GGA-PBE gives trigonal silver lead hafnium oxide Ag2PbHfO4 (P-3m1) (remark: doubtful: it includes the strain energy of another functional's geometry) an E_form of -1.3 eV atom⁻¹.
TPSS gives dhcp Au (under uniaxial strain of +1.5% in the [0001] direction, other dimensions fixed) (remark: doubtful: the k-mesh, or the interpolation on it, may be too coarse) a D(E) averaged from about 0.2 eV below to about 0.2 eV above EF of 0.292 states/eV per atom.
PET-MAD-S 1.6 (machine-learned potential) gives trigonal lithium copper bromide Li2CuBr3 (P-3m1) an atomic volume of 20 Å³ per atom.
GGA-PBE gives TiZrO4 (P4/nbm) a D_calc of 5.220 g/cm3, an average nearest-neighbor distance of 1.932 Å, a unit-cell edge length a of 5.129 Å, a cell parameter along the c axis of 4.912 Å and an avg. NN distance at the Ti site (4 neighbors) of 1.876 Å. Experiment gives TiZrO4 (orthorhombic, Pbcn) a density of 5.15 g/cm³ (theoretical density from unit cell).
GGA-PBE predicts that orthorhombic lead hafnium niobium oxide Pb2HfNbO6 (Pmm2) has a D(E) averaged from about 0.2 eV below to about 0.2 eV above EF of 0.349 states/eV per atom.
HSE gives rhombohedral lanthanum lutetium aluminum oxide LaLuAl2O6 (R32) a computed lowest direct band-gap energy E_dir of 6.811 eV.
WC gives trigonal tantalum niobium tungsten carbide TaNbWC3 (P3m1) (remark: doubtful: the k-mesh, or the interpolation on it, may be too coarse) a D(E) averaged from about 0.2 eV below to about 0.2 eV above EF of 0.406 states/eV per atom.
HSE gives orthorhombic SnGeSSe (Pmc2_1) a computed lowest direct band-gap energy E_dir of 1.596 eV.
GFN1-xTB (tight binding) gives monoclinic Ge5Si3 (Cm) (+2% equibiaxial strain in (001)) an elastic strain energy of 7.122 meV per atom and an average in-plane normal stress (+ tensile, − compressive) of 2.364 GPa.
DFT-LDA predicts that tetragonal indium gallium nitride InGaN2 (P-4m2) (+1% equibiaxial strain in (001)) has an atomic volume of 13 Å³ per atom.
GGA-PBEsol gives Hf2ZrNbO8 (Pmm2) (+2% uniaxial strain along [100], other dimensions held) a computed VBM–CBM gap of 0.0 eV.
HSE06@PBE predicts that orthorhombic indium bromide InBr (Cmcm) (external pressure of 3 GPa) has a computed lowest direct band-gap energy E_dir of 1.403 eV. In experiments on InBr (Cmcm) at ambient pressure, the smallest direct gap is 2.33 eV (2 K, polarised reflection).
PET-OMat-S (machine-learned potential) gives monoclinic Cd6SSe5 (C2/m) an E_form of -0.5 eV atom⁻¹.
GGA-PBEsol gives hexagonal lutetium cobalt boride LuCo4B (P6/mmm) (ISPIN = 1) a D(E) averaged from about 0.4 eV below to about 0.4 eV above EF of 1.411 states/eV per atom and an energy difference ΔE relative to the calculation started from ferromagnetic (FM) order of 33.33 meV per Co atom.
PET-OMAD-S (machine-learned potential) gives a sheet of InS (+1.5% uniaxial strain along a shortest lattice vector) (remark: without LO-TO splitting) a maximum zone-center phonon frequency (no LO-TO splitting) of 286 cm⁻¹.
PBE+D3(BJ) gives SnSSe (P2/m) a D_calc of 5.277 g/cm3, an average nearest-neighbor distance of 2.638 Å, a unit-cell edge length a of 5.931 Å, a b lattice parameter of 3.756 Å, a cell parameter along the c axis of 6.491 Å and a conventional-cell β of 90.65 deg.
MACE-MPA-0 (machine-learned potential) gives trigonal Ge2V3C3Sn2 (P3m1) an E_form of 0.5 eV atom⁻¹.
PBE+D3(BJ) gives monoclinic AgH4AsO4 (P2/m) a harmonic mean of the directional hole effective masses of 1.380 m0.
PET-OMat-S (machine-learned potential) gives trigonal SnC5Si2 (P3m1) a bulk modulus B of 165 GPa.
GGA-PBE predicts that monoclinic tantalum niobium nitride TaNb3N4 (C2/m) has an E_form of -1.1 eV atom⁻¹.
r²SCAN gives Hf4Ni7Ge6 (Im-3m) (+0.8% uniaxial strain along [001]) a D_calc of 10.73 g/cm3, an average nearest-neighbor distance of 2.514 Å, a minimum distance from Ge to its nearest neighbors of 2.432 Å, a maximum first-shell bond length around germanium of 2.493 Å and a mean strain normal to the load axis of -0.271 %.
GGA-PBE gives Ge5Si (P-3m1) an atomic volume of 23 Å³ per atom.
GGA-PBE gives α-quartz SiO2 (P3221) (-2.4% biaxial strain in the (0001) plane) a CBM effective mass of 0.49 m0. As measured, SiO2 (amorphous) has an electron mass of 0.5 m_e (film, tunnelling effective mass, thermally grown thin oxide, Fowler-Nordheim tunnelling).
r²SCAN predicts that Si-II has an aggregate compressional wave velocity VP of 7.654 km s⁻¹, a speed of sound (shear waves, polycrystal) of 4.129 km s⁻¹ and a Debye temperature derived from elastic moduli of 553.1 K. When Si (Fd-3m) is measured, the longitudinal speed of sound is 8.95 km/s (298 K, isotropic average from elastic moduli), the transverse speed of sound is 5.34 km/s and the Debye temperature is 645 K (compiled low-temperature limit).
PET-OMat-S (machine-learned potential) gives Ni2FeCo (Pmm2) a modulus of rigidity (Hill average) of 82.73 GPa, an E_VRH of 174.5 GPa, a VRH Poisson's ratio of 0.054, an aggregate compressional wave velocity VP of 4.472 km s⁻¹, a speed of sound (shear waves, polycrystal) of 3.070 km s⁻¹ and a Debye temperature derived from elastic moduli of 447.8 K.
GGA-PBEsol gives rhombohedral MgHgSeTe (R3m) (-3% uniaxial strain parallel to [1-100]) a unit-cell edge length a of 4.355 Å, a cell parameter along the c axis of 21.59 Å, a D_calc of 5.931 g/cm3, an average nearest-neighbor distance of 2.662 Å, a minimum distance from Mg to its nearest neighbors of 2.606 Å and a maximum first-shell bond length around magnesium of 2.811 Å.
MACE-MPA-0 (machine-learned potential) gives tetragonal gallium aluminum antimonide GaAl2Sb3 (I-4m2) (+1% uniaxial strain parallel to [001]) a min. optical phonon freq. at Γ (imag. as negative) of 59.63 cm⁻¹.
GGA-PBE gives monoclinic magnesium zinc oxide MgZn2O3 (Cm) (+1% equibiaxial strain in (010)) an atomic volume of 12 Å³ per atom.
GGA-PBEsol gives cubic Cs2SiF6 (Fm-3m) a min. optical phonon freq. at Γ (imag. as negative) of 63.17 cm⁻¹, a one-third of the trace of the high-frequency dielectric tensor of 2.059, a long-wavelength index of refraction (isotropic average) of 1.435 and a birefringence n∥ − n⊥ relative to the optic axis of 0.000. When Cs2SiF6 (Fm-3m) is measured, the refractive index is 1.38 (at 589.3 nm).
SevenNet-l3i5 (machine-learned potential) gives monoclinic hafnium zirconium oxide HfZrO4 (P2_1/m) (under +4.5% shear between [100] and [010]) an elastic strain energy of 3.532 meV per atom and a shear stress of 2.124 GPa.
SevenNet-l3i5 (machine-learned potential) predicts that CuPt-ordered In2AsSb (R3m) has an atomic volume of 33 Å³ per atom.
GGA-PBEsol gives BaFe2S4 (P6322) (+2% uniaxial strain along [11-20]) a magnetization M of 0.0 μ_B/atom.